Simulation summary

r2SCAN+rVV10 gives CuLa2RbSe3S (space group Cmcm) an a-axis electron effective mass of 0.37 m0, an electron effective mass along [010] of 0.84 m0 and an electron effective mass along the c axis of 1.8 m0. r²SCAN predicts that Mg2Pd8Si (space group Immm) has a calculated energy gap of 0.00 eV. r²SCAN predicts that SnPd2Y2 (space group C2/c) has a real part of the dielectric function at 633 nm of -5.2 and an absorptive part ε2 of the complex permittivity for 633 nm light of 18. r²SCAN gives Y6Mg23Au (space group Fm-3m) a ΔHf of -0.14 eV per atom. r²SCAN predicts that Sn3Ca2O8 (space group C2/m) has a C11 of 180 GPa, a C12 of 63.0 GPa, a C13 of 81.9 GPa, a C22 of 238 GPa, a C23 of 104 GPa and a C33 of 203 GPa. r2SCAN+rVV10 predicts that Al2LaBa2As4 (space group C2/m) has an intensity reflection coefficient at 450 nm of 34 %, an intensity reflection coefficient at 550 nm of 32 %, an intensity reflection coefficient at 633 nm of 31 % and an intensity reflection coefficient at 650 nm of 30 %. r2SCAN+rVV10 predicts that phosphorus(III) iodide (space group P-31m) has a calculated direct gap Eg^dir of 1.90 eV and a calculated band gap including spin-orbit coupling of 1.63 eV. r2SCAN+rVV10 predicts that C4H14N2O6P2Zn2 (space group P21/c) has a V/N of 8.8 Å³/atom. Experiment gives it a volume of 9.36 Å³/atom (293 K, diffraction).